Computed values

1. Be2MgN2 (P-3m1): HSE calculated band gap 5.4 eV
2. VO (R3m): r2SCAN+U V/N 10 Å³/atom [experiment: VO (Fm-3m): volume = 8.74 Å³/atom (diffraction)]
3. BaSe2 (C2/c): r²SCAN ΔHf -1.6 eV/atom
4. RhNi3La2 (R-3m): GGA-PBE ΔHf -0.4 eV/atom
5. CoKO2 (Pna2_1): r2SCAN+U V/N 15 Å³/atom [experiment: CoKO2 (P4/nmm): volume = 14.36 Å³/atom (diffraction)]
6. Te3O7 (C2): HSE calculated band gap 3.6 eV
7. BaZnC2O6 (I-42d): r²SCAN V/N 15 Å³/atom
8. Ac2Rb2SeS3 (Pm), gap: G0W0, wavelength: 589, thickness: 500: r2SCAN+rVV10 with independent particles and G0W0's gap, at 589 nm index of refraction at λ = 589 nm (if hν is below the direct bandgap) 2.07, double refraction at 589 nm (if that is longer than the direct-gap wavelength) 0.090
9. BaSi3P2S4 (C2), wavelength: 2090: crystal optics for second-harmonic generation (r2SCAN+rVV10's bands, shifted to HSE06's gap) Poynting-vector walk-off ρ (optimal PM direction, λ = 2090 nm) 2.1 °, refractive-index anisotropy at 2090 nm 0.106, shortest wavelength generated by phase-matched frequency doubling 559 nm
10. AuSrLi2Sb (I4mm): r²SCAN V/N 24 Å³/atom
11. Ti2BaO5 (C2): r²SCAN net spin moment 0.0 μ_B/atom
12. MoO3 (P4bm), treated as non-magnetic: r2SCAN+U V/N 14 Å³/atom [experiment: MoO3 (Pnma): volume = 12.68 Å³/atom (293 K, diffraction)]
13. KAgS (P63/mmc): optB86b-vdW V/N 24 Å³/atom
14. Ni2MnP2 (I4/mmm): r2SCAN+rVV10 ρ 6.17 g/cm3, energy relative to competing phases 129 meV atom⁻¹, atomisation energy per atom 4.54 eV/atom, DOS at EF 0.34 per eV per atom
15. ScLiK2Sb2 (C222): r²SCAN V/N 32 Å³/atom
16. MgBaSe2 (R-3m): r2SCAN+rVV10 net spin moment 0.0 μ_B/atom